First-principles data

Q: What does r2SCAN meta-GGA give for Ag5Bi2F12 [C2/m, no. 12] (remark: has imaginary modes; without LO-TO splitting)?
A: The highest phonon wavenumber at q = 0 (without LO–TO splitting) is 423 1/cm.

Task: estimate the r2SCAN+rVV10 result for Ba6PN2F3 [C2/m, no. 12] (remark: has imaginary modes; without LO-TO splitting).
Answer: highest phonon wavenumber at q = 0 (without LO–TO splitting) 339 1/cm

Task: estimate the r2SCAN meta-GGA result for L21 YAu2In (remark: without LO-TO splitting).
Answer: highest phonon wavenumber at q = 0 (without LO–TO splitting) 147 1/cm

Q: What does r2SCAN meta-GGA give for Sc3AlO6 [R-3, no. 148] (remark: without LO-TO splitting)?
A: The highest phonon wavenumber at q = 0 (without LO–TO splitting) is 709 1/cm.

Task: estimate the r2SCAN meta-GGA result for PdGaCrO6 [P42nm, no. 102] (remark: without LO-TO splitting).
Answer: highest phonon wavenumber at q = 0 (without LO–TO splitting) 748 1/cm

Q: What does r2SCAN meta-GGA give for monoclinic ThC2 (remark: without LO-TO splitting)?
A: The highest phonon wavenumber at q = 0 (without LO–TO splitting) is 1552 1/cm.

When FeO (rock salt, Fm-3m) is measured, the highest zone-centre phonon is 320 cm⁻¹ (inelastic neutron scattering).
Q: What does PBEsol+U give for FeO [C2/m] (remark: without LO-TO splitting)?
A: The highest phonon wavenumber at q = 0 (without LO–TO splitting) is 390 1/cm.

Q: What does r2SCAN meta-GGA give for Sr2ErRuO6 [P21/c, no. 14] (remark: without LO-TO splitting)?
A: The highest phonon wavenumber at q = 0 (without LO–TO splitting) is 770 1/cm.

Q: What does r2SCAN meta-GGA give for Cs3Ba4(CO3)3F5 [P63mc] (remark: has imaginary modes; without LO-TO splitting)?
A: The highest phonon wavenumber at q = 0 (without LO–TO splitting) is 1449 1/cm.

Task: estimate the r2SCAN+U result for Sr3CoInO6 [R-3c, no. 167] (remark: without LO-TO splitting).
Answer: highest phonon wavenumber at q = 0 (without LO–TO splitting) 585 1/cm

Experimentally, V2O5 (Pmmn) has a highest zone-centre phonon of 992 cm⁻¹ (Raman spectroscopy).
Task: estimate the r2SCAN meta-GGA result for V2O5 [Fdd2, no. 43] (remark: without LO-TO splitting).
Answer: highest phonon wavenumber at q = 0 (without LO–TO splitting) 1077 1/cm

Q: What does r2SCAN meta-GGA give for TbCuB5O10 [Ibam, no. 72] (remark: without LO-TO splitting)?
A: The highest phonon wavenumber at q = 0 (without LO–TO splitting) is 1467 1/cm.